Calculated properties

formula  symmetry  system  method  remark  result  measured
hexagonal NbNiS4  P-6m2, hexagonal  (0001) in-plane biaxial strain of +2.4%  vdW-DF-cx  -  average DOS within approximately ±0.2 eV of the Fermi level 0.532 states/eV per atom; ΔE vs. the undeformed cell 11.21 meV per atom; average in-plane stress (tensile positive) 4.416 GPa  -
SrAlSn  P-6m2  on the lattice of SrAlGe  BLYP  -  average DOS within approximately ±0.2 eV of the Fermi level 0.379 states/eV per atom; mean Fermi velocity ⟨v_F⟩ 6.056 10⁵ m/s  -
orthorhombic Zn2Ta  Cmmm, orthorhombic  uniaxial strain ∥ [001]: -0.8%  PW91  -  average DOS within approximately ±0.2 eV of the Fermi level 0.290 states/eV per atom  -
hexagonal zirconium(III) nitride (ZrN)  P6_3/mmc, hexagonal  P-3m1 before relaxation  GGA-PBE  -  average DOS within approximately ±0.2 eV of the Fermi level 0.264 states/eV per atom; relative total energy (P63/mmc phase taken as zero) 0.00 meV per atom  -
SnSi2Ge3  P3m1  +3% biaxial strain in the (0001) plane, other dimensions held  DFT-LDA  -  average DOS within approximately ±0.2 eV of the Fermi level 0.046 states/eV per atom  -
tetragonal AlLa6Mg  P4/mmm, tetragonal  uniaxial strain ∥ [001]: +2%  GGA-PBEsol  -  average DOS within approximately ±0.2 eV of the Fermi level 1.307 states/eV per atom; ΔE vs. the undeformed cell 1.651 meV per atom; σ (uniaxial, tension positive) 0.841 GPa  -
WVSe4  -  two-dimensional structure, biaxial in-plane strain ε = +2%  DFT-LDA  -  average DOS within approximately ±0.2 eV of the Fermi level 0.640 states/eV per atom; max. atomic spin moment m_s 0.000 μ_B  -
trigonal VTaC  P3m1, trigonal  -  r²SCAN  -  average DOS within approximately ±0.2 eV of the Fermi level 0.321 states/eV per atom; mean Fermi velocity ⟨v_F⟩ 2.940 10⁵ m/s  -
orthorhombic PtIrSi2  Pmm2, orthorhombic  -  GGA-PBE  -  average DOS within approximately ±0.2 eV of the Fermi level 0.369 states/eV per atom; mean Fermi velocity ⟨v_F⟩ 5.149 10⁵ m/s  -
tetragonal SnCdS2  P4mm, tetragonal  -  LDA (VWN)  doubtful  average DOS within approximately ±0.2 eV of the Fermi level 0.155 states/eV per atom  -
α-wolfram  -  -  GGA-PBEsol  -  average DOS within approximately ±0.2 eV of the Fermi level 0.449 states/eV per atom; mean Fermi velocity ⟨v_F⟩ 8.228 10⁵ m/s; arithmetic mean of the Voigt and Reuss shear moduli 157.8 GPa; VRH Young's modulus 407.5 GPa; C11 545.7 GPa; C12 214.9 GPa  shear modulus = 161 GPa (approximate value), Young's modulus = 400 GPa (bulk), C11 = 522.39 GPa (cubic, single crystal, 297 K), C12 = 204 GPa (single crystal, 300 K)
C15 CaAl2  Fd-3m  -  GGA-PBEsol  doubtful  average DOS within approximately ±0.2 eV of the Fermi level 0.509 states/eV per atom  -
orthorhombic NiPdPtRu  Pmmm, orthorhombic  -  GGA-PBE  -  average DOS within approximately ±0.2 eV of the Fermi level 1.514 states/eV per atom  -
hexagonal copper monoxide (CuO)  P6_3mc, hexagonal  -  r²SCAN  -  average DOS within approximately ±0.2 eV of the Fermi level 1.108 states/eV per atom; mean Fermi velocity ⟨v_F⟩ 2.334 10⁵ m/s; arithmetic mean of the Voigt and Reuss shear moduli 20.66 GPa; VRH Young's modulus 59.30 GPa; C11 163.4 GPa; C12 131.3 GPa  CuO (C2/c): shear modulus = 47 GPa (polycrystal, measured elastic data extrapolated to full density), Young's modulus = 125 GPa (polycrystal, measured elastic data extrapolated to full density)
orthorhombic Cu7Ni  Cmmm, orthorhombic  -  TPSS  -  average DOS within approximately ±0.2 eV of the Fermi level 0.374 states/eV per atom  -
hexagonal HgPbSe2  P-6m2, hexagonal  -  GGA-PBE  doubtful  average DOS within approximately ±0.2 eV of the Fermi level 0.166 states/eV per atom  -
tetragonal V2ScAgO6  P4/mmm, tetragonal  -  GGA-PBE  -  average DOS within approximately ±0.2 eV of the Fermi level 0.336 states/eV per atom; spin polarization near E_F 75.77 %  -
cubic PtSe  F-43m, cubic  -  GGA-PBEsol  -  average DOS within approximately ±0.2 eV of the Fermi level 0.854 states/eV per atom; mean Fermi velocity ⟨v_F⟩ 6.517 10⁵ m/s; relative total energy (P42/m phase taken as zero) 355.8 meV per atom  -
orthorhombic VScLa2  Pmm2, orthorhombic  -  DFT-LDA  -  average DOS within approximately ±0.2 eV of the Fermi level 1.308 states/eV per atom; mean Fermi velocity ⟨v_F⟩ 2.131 10⁵ m/s; spin polarization near E_F -6.45 %; max. atomic spin moment m_s 1.813 μ_B  -
hexagonal SnAu  P6_3/mmc, hexagonal  at the lattice parameters of PtSn  GGA-PBE  -  average DOS within approximately ±0.2 eV of the Fermi level 0.312 states/eV per atom; mean Fermi velocity ⟨v_F⟩ 11.30 10⁵ m/s  -
NiAs-type nickel monotelluride  -  -  GGA-PBE  -  average DOS within approximately ±0.2 eV of the Fermi level 0.553 states/eV per atom; mean Fermi velocity ⟨v_F⟩ 5.222 10⁵ m/s  -
Sc2V2GeSi  P4mm  -1% uniaxial strain along [100]  GGA-PBE  -  average DOS within approximately ±0.2 eV of the Fermi level 0.893 states/eV per atom; spin polarization near E_F 5.51 %; max. atomic spin moment m_s 0.171 μ_B; ΔE vs. the undeformed cell -0.035 meV per atom; σ (uniaxial, tension positive) 0.224 GPa  -
hexagonal VNbS4  P-6m2, hexagonal  -  MS2  -  average DOS within approximately ±0.2 eV of the Fermi level 0.449 states/eV per atom; spin polarization near E_F -6.31 %; max. atomic spin moment m_s 0.902 μ_B  -
tetragonal Al3NiRhIr  P4mm, tetragonal  -  r²SCAN  -  average DOS within approximately ±0.2 eV of the Fermi level 0.387 states/eV per atom  -